* Y2PdAg in Fm-3m: r2SCAN unit cell dimension a 7.116 Å
* cubic Hg1 Tl1 in Pm-3m, no. 221: vdW-DF density of states within about 0.2 eV of the Fermi energy 0.568 states/eV per atom, avg. Fermi velocity v_F 10.29 10⁵ m/s
* zircon-type YVO4: LDA calculated maximum gap around the Fermi energy 2.813 eV, calculated ε(lowest unoccupied) − ε(highest occupied) 2.813 eV; vs measured: band gap 3.8 eV (zircon, single crystal, optical absorption and reflectance)
* TaNb2Mo4W4 in C2/m: PBEsol E_f -0.09 eV atom⁻¹
* Fe2Co2PtNi in P-3m1, (11-20) surface, 8.1 Å film: HSE06 calculated band-gap energy 0.00 eV
* orthorhombic Ga3 Sr1 Zn1 in Fmm2, no. 42: PBEsol density of states within about 0.4 eV of the Fermi energy 0.322 states/eV per atom, G_Hill 32.77 GPa, Young's modulus (Voigt–Reuss–Hill average) 82.55 GPa, ν (Hill average) 0.260, longitudinal wave speed c_L in a polycrystal 4.100 km s⁻¹, S-wave velocity of the polycrystalline material 2.337 km s⁻¹
* Ga2AlB2P5 in Cm, (010) surface, 5.3 Å film: LDA (remark: doubtful: the gap is so narrow that the bands may be crossed or inverted) calculated band-gap energy 0.02 eV
* IrBiTe in P213, (001) surface, 13.0 Å film: r2SCAN+SOC EA 4.39 eV
* monoclinic Be3 Hg1 Mg1 Te6 Zn1 in Cm, no. 8: PBEsol volume 26.7 Å³/atom
* Co1 Pt1, film, in (10-10) orientation,, ≈9 Å thick, Pt → Pd substitution at the outermost Pt sites: PBEsol net magnetization 1.07 μB/atom
* InAu2SbBi2, (11-20) film, about 9 Å thick (on the ordered crystal's own axes), with Ag for the outermost In: HSE06 work function φ 4.25 eV
* Cu2CdSiSe4 in Pmn21, As substituting for Cu, 1 in 8: HSE06 calculated maximum gap around the Fermi energy 1.349 eV, calculated ε(lowest unoccupied) − ε(highest occupied) 1.349 eV